Simulation summary

[WC] fcc silver, ε_biax = -0.75% in the (001) plane: mean carrier speed at the Fermi energy = 14.14 10⁵ m/s, ħω_p (directional average) = 9.209 eV, ħω_p,ab = 9.207 eV, ħω_p,c = 9.214 eV, direction-averaged ρλ = 8.356 10⁻¹⁶ Ω m², resistivity–mean free path product in the basal plane = 8.375 10⁻¹⁶ Ω m² [expt.: unstrained Ag (Fm-3m): plasma energy = 8.81 eV, plasma energy = 8.88 eV (Drude fit to reflectance), plasma energy = 9.02 eV (Drude fit to optical data)]
[DFT (PBEsol)] cubic ReO3 (Pm-3m), -2.25% uniaxial strain along [110], other dimensions held: mean carrier speed at the Fermi energy = 8.929 10⁵ m/s, ħω_p (directional average) = 5.946 eV, direction-averaged ρλ = 12.71 10⁻¹⁶ Ω m², E_strained − E_unstrained = 9.167 meV/atom, axial stress under uniaxial loading (tensile positive) = -10.17 GPa [expt.: unstrained ReO3 (Pm-3m): plasma energy = 5.5 eV]